We ran HSE06 on orthorhombic sodium manganese dioxide and found that its largest atomic moment is 3.28 μB, its magnetisation is 0.00 T and its lead of parallel spins over the best other order is -76 meV per magnetic atom. In the lab, NaMnO2 (C2/m) shows an ordered moment of 2.92 μB (for Mn, neutron powder diffraction).
We ran r2SCAN on rutile cobalt(II) fluoride and found that its volume is 12 Å³ per atom. In the lab, it shows a volume of 11.69 Å³/atom (diffraction).
When orthorhombic Co4 Cr16 O39 (Pmm2, orthorhombic) is calculated with r2SCAN, the density is 5.04 g/cm³, the energy above competing phases is 42 meV/atom, the cohesive energy is 5.11 eV/atom and the states at Fermi level is 0.18 per eV per atom.
We ran r2SCAN on tetragonal Ba1 H5 O1 V2 (I41md, tetragonal) and found that its net moment is 0.0 μB per atom.
When Li2Mn3Te4 (C2/m) is calculated with r²SCAN+rVV10, the density is 4.70 g/cm³, the energy above competing phases is 25 meV/atom and the cohesive energy is 3.37 eV/atom.
We ran PBE on hexagonal Al1 Gd6 Sb2 (P-62m, hexagonal) and found that its net moment is 5.3 μB per atom.
When tetragonal Br4 Cs2 I2 Ti1 (I4/mmm, tetragonal) is calculated with HSEsol, the volume is 36 Å³ per atom.
When tetragonal Ga1 O6 Re2 (P42/mnm, tetragonal) is calculated with PBEsol, the energy of formation is -1.6 eV per atom.
We ran r²SCAN+rVV10 on triclinic H5 Li1 O6 Te1 (P1, triclinic) and found that its density is 3.33 g/cm³, its energy above competing phases is 43 meV/atom and its cohesive energy is 3.74 eV/atom.
We ran a Pourbaix diagram (r²SCAN, with tabulated energies of ions and oxides) on BiMnNbO6 (P312) (pH: 0) and found that its largest driving force to decompose in water at pH 0 from 1.23 to 1.8 V is 0.11 eV per atom, its largest share of its atoms other than O and H that dissolve or leave as gas at pH 0 from 1.23 to 1.8 V is 33 % and its volume of the solids with oxygen that it turns into where it is least stable at pH 0 from 1.23 to 1.8 V, over its own is 0.8.
When monoclinic BBO (C2, monoclinic) is calculated with r2SCAN, the energy of formation is -2.9 eV per atom.
We ran r2SCAN on trigonal Cs2 Mo2 O8 Pb1 (P-3m1, trigonal) and found that its net moment is 0.0 μB per atom.